## Fe2NiNO (No. 107), biaxially strained by -1.6% in the (100) plane
SevenNet-0 (machine-learned potential) results
volume: 9.5 Å³/atom

## Pd3CoSe2Te2 (No. 156), biaxially strained by -1.2% in the (0001) plane
GGA-PBE results
volume: 19.2 Å³/atom

## Cu5Ni (P-6m2)
GGA-PBEsol results
volume: 11.2 Å³/atom

## NbN (Fm-3m)
GGA-PBE results
volume: 10.8 Å³/atom
experiment: volume = 10.57 Å³/atom (diffraction)

## SrScCu10 (No. 191), under uniaxial strain of -3% in the [0001] direction
GGA-PBE results
volume: 15.1 Å³/atom

## Na4SiO4 (P-1), -3% uniaxial strain along [010]
PET-OMat-S (machine-learned potential) results
volume: 13.0 Å³/atom
experiment: unstrained Na4SiO4 (P-1): volume = 12.71 Å³/atom (diffraction)

## ZrS2 (zirconium disulfide) (No. 14), biaxially strained by -1.2% in the (001) plane
GGA-PBEsol results
volume: 19.6 Å³/atom

## TaW2MoP4 (No. 8), biaxially strained by +1.6% in the (001) plane
GGA-PBEsol results
volume: 14.8 Å³/atom